Calculated properties

formula & space group & case & theory & remark & calculated band gap [eV] & measured \\
\hline
Tl$_{3}$AgTe$_{2}$ & P2$_{1}$/c, monoclinic & - & sX-LDA & - & 0.73 & - \\
Ag$_{3}$CuRbFr$_{3}$ & Fmmm, orthorhombic & - & HSE & - & 0.00 & - \\
Al$_{2}$AuPtLa & - & (100)-oriented slab, thickness ≈ 9 Å, indices referred to the ordered cell, Mg substituted for the outermost Al & HSE & - & 0.00 & - \\
In$_{2}$Zn$_{4}$AsPN$_{8}$ & Pm, monoclinic & - & GGA-PBEsol & - & 1.22 & - \\
Rb$_{4}$CsBr$_{5}$ & Immm, orthorhombic & - & HSE & - & 5.37 & - \\
SrCO3 & R32 & - & HSE & - & 6.38 & - \\
PbMnTeO$_{6}$ & P312, trigonal & (11-20) surface, 7.7-Å-thick slab & HSE & not the ground state & 2.66 & - \\
Al$_{2}$Pd$_{4}$TiHf & P-6m2, hexagonal & (11-20) surface, 6.3-Å-thick slab & r²SCAN & - & 0.00 & - \\
W$_{4}$V$_{5}$Nb & P4/mmm, tetragonal & - & LDA & - & 0.00 & - \\
Mg2Mn2Te3Se & Fmm2 & - & GW (G₀W₀@r²SCAN) & not the ground state & 2.52 & - \\
CoMgO$_{3}$ & R-3, rhombohedral & (0001) surface, 13.5-Å-thick slab & HSE03 & - & 1.26 & - \\
Pd$_{2}$TiZr & P4/mmm, tetragonal & (110) surface, 10.8-Å-thick slab & HSE & - & 0.00 & - \\
InSbS$_{2}$ & Cm, monoclinic & - & RS-DDH & - & 0.72 & - \\
MgSO$_{4}$ (magnesium sulphate) & I4$_{1}$/amd, tetragonal & (110) surface, 11.6-Å-thick slab & r²SCAN & - & 6.08 & - \\
NiCo$_{3}$Ir & R3m, rhombohedral & (11-20) surface, 7.7-Å-thick slab & LDA & - & 0.00 & - \\
GaY$_{2}$Si$_{2}$ & Immm, orthorhombic & (100) surface, 6.0-Å-thick slab & HSE & - & 0.00 & - \\
Pd3AgTe & P21/m & (010) surface, 4.7 Å film & HSE & - & 0.00 & - \\
Al$_{2}$GaIn$_{3}$As$_{6}$ & Cm, monoclinic & - & GW (G₀W₀@r²SCAN) & - & 1.31 & - \\
WSSe & Pm, monoclinic & - & HSE06+D3(BJ) & - & 1.45 & WSSe (P3m1): optical gap = 1.84 eV (film, 1 layer, photoluminescence band centre) \\
GaSc$_{3}$O & Cmcm, orthorhombic & (110) surface, 9.5-Å-thick slab & HISS & - & 0.00 & - \\
Rh$_{6}$Sc$_{2}$B & Fm-3m, cubic & (111) surface, 13.7-Å-thick slab & r²SCAN+SOC & - & 0.00 & - \\
IrHfSb & P-42m, tetragonal & - & HSE12s+SOC & - & 0.00 & - \\
Nb$_{4}$BC$_{7}$ & P-6m2, hexagonal & - & HSE & - & 0.00 & - \\
Fe$_{3}$B (triiron boride) & Pnma, orthorhombic & (010) surface, 9.8-Å-thick slab & PBEsol+DMFT & - & 0.00 & - \\